Computed values

Ag2GeS3 [No. 36] was studied in HSE06 hybrid DFT, where its computed smallest direct gap equals 1.80 eV and its computed band gap in the presence of spin-orbit coupling equals 1.62 eV. Measurements on it find a smallest direct gap of 2.13 eV (powder, UV-vis diffuse reflectance) and a band gap of 2.04 eV (powder, UV-vis diffuse reflectance).
barium tetragermanate [No. 150] was studied in HSE06 hybrid DFT, where its computed smallest direct gap equals 5.20 eV and its computed band gap in the presence of spin-orbit coupling equals 5.20 eV.
PbSr2 [No. 62] was studied in HSE06 hybrid DFT, where its computed smallest direct gap equals 0.28 eV.
Within HSE06 hybrid DFT, MoSr4O6 [No. 167] is found to have a computed smallest direct gap of 1.79 eV and a computed band gap in the presence of spin-orbit coupling of 1.77 eV.
Bi4Ag3Dy3 [No. 220] was studied in HSE06 hybrid DFT (remark: 4f levels left out), where its computed smallest direct gap equals 1.04 eV.
TiFeLiO4 [No. 74] was studied in r2SCANh, where its computed smallest direct gap equals 2.62 eV, its density ρ equals 3.97 g/cm3 and its formation energy ΔE_cp relative to the most competing phases equals 47 meV atom⁻¹.
NiSr2H5 [No. 107] was studied in HSE06 hybrid DFT, where its computed smallest direct gap equals 0.94 eV and its computed band gap in the presence of spin-orbit coupling equals 0.94 eV.
Within HSE06 hybrid DFT, tetraarsenic triselenide [No. 62] is found to have a computed smallest direct gap of 2.04 eV.